Computed values

Zr2GaAl2Sn in Pmma was studied in r2SCAN meta-GGA, where its net moment equals 0.00 μB per atom.
GaP doped to 10^17.75 cm⁻³ with carbon and heat-treated at 500 °C following growth at 1000 °C in 10^−2 bar of hydrogen with the anion chemical potential a fraction 0 of the way from the anion-poor to the anion-rich limit was studied in HSE (33% exact exchange) defect energies in mass action (remark: in holes, at the solubility limit), where its log10 of the doping limit per cm³ equals 15.72.
the (0001) zirconium dichloride surface in R-3m was studied in r2SCAN+rVV10, where its semilocal ionisation energy equals 4.11 eV and its semilocal electron affinity equals 3.12 eV.
Within r2SCAN+D4, ThTeF2 in P21/m is found to have an energy of formation of -3.25 eV per atom.
Within r2SCAN meta-GGA, a helium interstitial (He_i) in Ta5Ga3 in I4/mcm is found to have a binding energy of one added He atom of -2.96 eV, a volume that one added He atom takes up of 6.8 Å³ and a change of the cell's net moment with one He atom added of 0.00 μB.
Sr3Cu2As2F2 in R-3m was studied in r2SCAN meta-GGA, where its energy of formation equals -2.01 eV per atom.
Within VASP (HSE06 single points, Freysoldt), threefold vacancy beside Sc in ZrO2 at Δμ(O) = −4.5 eV (remark: Fermi level 2 eV below the conduction edge) is found to have a formation energy of 1.01 eV.
BaGeSi3O9 in P-6c2 was studied in DFT (PBEsol), where its calculated band gap equals 4.16 eV.
Si grown at 1000 °C and doped with Al to 10^19 cm⁻³ was studied in HSE with exchange set by host (25% Si, 33% Ge), where its log10 of the holes per cm³ equals 19.00, its acceptor level equals 0.0413 eV and its supersaturation equals -0.135 eV.
Within r2SCAN meta-GGA, vanadyl phosphate in P4/nmm is found to have an energy of formation of -2.42 eV per atom. Experiment gives VO(PO4) (phase not stated) a formation enthalpy of -1658.5 kJ/mol (298 K).
the O impurity in 3-µm-thick silicon with a doping concentration of 3 × 10¹⁴ cm⁻³ was studied in VASP (PBE, full mesh), where its first level above the valence edge equals 0.900 eV, its last level's depth under the conduction edge equals 0.254 eV and its log10 of the dark current equals -19.5 A/cm².
thorium nitride fluoride in F-43m was studied in r2SCAN meta-GGA, where its bulk modulus equals 171 GPa.
LuNiGa4 in Cmcm was studied in r2SCAN meta-GGA, where its volume equals 16.3 Å³ per atom.
Within r2SCAN meta-GGA, Rb4PbU3O12 in Im-3m is found to have a volume of 17.0 Å³ per atom.
SmTh2N2F5 in P3m1 was studied in r2SCAN meta-GGA (remark: 4f moments left out), where its net moment equals 0.00 μB per atom.
Within HSE06 hybrid DFT, NaTaO2 in P63/mmc is found to have a calculated least direct gap of 2.38 eV.
AcAl11SiO17N2 in P63mc was studied in HSE06 hybrid DFT, where its calculated band gap equals 6.00 eV.
Within r2SCAN+rVV10, Li12MgTa4O17 in I4/m is found to have a density of 6.03 g/cm³, an energy above competing phases of 47 meV/atom and a cohesive energy of 5.75 eV/atom.
BiHfF7 in P21 was studied in r2SCAN meta-GGA, where its density equals 5.90 g/cm³ and its cohesive energy equals 5.05 eV/atom.
the (101) ScBeAlC2 surface in P2/m was studied in r2SCAN meta-GGA, where its surface energy equals 1.87 J/m².
Within our DFT code (PBEsol), Ge: germanium with 2 C and 1 N added, and 4 Ge removed, in charge state −1, structure e0d561 is found to have an energy from the start of 0.30 eV.
ZrGa3 in I4/mmm was studied in r2SCAN meta-GGA, where its volume equals 17.2 Å³ per atom. In the lab, it shows a volume of 17.21 Å³/atom (diffraction).
BaNd2PdO5 in P4/mbm was studied in r2SCAN meta-GGA (remark: 4f moments left out), where its net moment equals 0.00 μB per atom.
a vacancy on a four-coordinated site in HfO2 for Δμ(O) = −3 eV was studied in VASP (PBEsol, Makov-Payne), where its depth of the first electron equals 1.83 eV, its relaxation energy of the first electron equals 1.11 eV, its correlation energy U equals 0.350 eV and its binding energy equals 0.000 eV.
Within r2SCAN meta-GGA, LiSi5BO12 in P2 is found to have a density of 1.94 g/cm³, an energy above competing phases of 72 meV/atom and a cohesive energy of 6.29 eV/atom.
the (001) SrSnP surface in P4/nmm was studied in r2SCAN+rVV10, where its work function equals 3.09 eV.
the (01-12) LiThCu2P2 surface in P-3m1 was studied in r2SCAN meta-GGA, where its surface energy equals 0.73 J/m².
Bi2InS4Cl in C2/m was studied in r2SCAN meta-GGA, where its electronic permittivity by r2SCAN equals 9.41.
Tl2Ba2S3 in I213 was studied in r2SCAN meta-GGA, where its density equals 5.90 g/cm³ and its cohesive energy equals 3.96 eV/atom.
Tl7Se2Br3 in P21/m was studied in r2SCAN meta-GGA, where its net moment equals 0.00 μB per atom.
A hydrogen interstitial (H_i) in hafnium oxysulfate in C2/c was studied in r2SCAN, against HSE06's band edges, where its interstitial hydrogen's donor level below the conduction-band bottom equals 1.19 eV, its defect's acceptor level, above the valence-band top equals 4.48 eV and its defect's deepest level, from the nearer band edge equals 1.19 eV.
CsBa2PtAg4 in R-3m was studied in r2SCAN meta-GGA, where its net moment equals 0.00 μB per atom.